Computed values

cubic SRO
functional: BLYP
remark: doubtful
volume: 13.0 Å^3/atom
experimental value: SrRuO3 (Pnma): volume 12.08 Å³/atom (diffraction)

LuPb2AsO6 in P4/mmm, pressurized to 20 GPa
functional: HSE06 hybrid DFT
computed VBM–CBM gap: 1.26 eV

ZrCl4 in P2/c
functional: rev-vdW-DF2
volume: 27.2 Å^3/atom
experimental value: volume 27.82 Å³/atom (diffraction)

RuCo2Ni2Si10 in R3m
functional: PET-OMAD-S (machine-learned potential)
volume: 13.1 Å^3/atom

HAlO2 in Pa-3
functional: DFT (PBEsol)
G_VRH: 149.3 GPa
Young's modulus (Voigt–Reuss–Hill average): 365.6 GPa
single-crystal elastic constant C11: 447.4 GPa
single-crystal elastic constant C12: 107.7 GPa
single-crystal elastic constant C44: 137.0 GPa
experimental value: HAlO2 (Pmn21): shear modulus 145.2 GPa (single crystal, Brillouin scattering)

CsCd4As3 in P4/mmm
functional: DFT (PBE)
volume: 29.0 Å^3/atom
experimental value: volume 27.29 Å³/atom (200 K, diffraction)

MgS2 in P63/mmc
functional: DFT (PBEsol)
volume: 20.2 Å^3/atom

K3As in P63/mmc, on the lattice of K3P
functional: DFT-LDA
single-crystal elastic constant C44: 7.29 GPa
VRH Poisson's ratio: 0.300
polycrystalline longitudinal sound velocity: 3.877 km/s
shear sound speed (polycrystalline): 2.071 km/s
Debye temperature (elastic): 217.6 K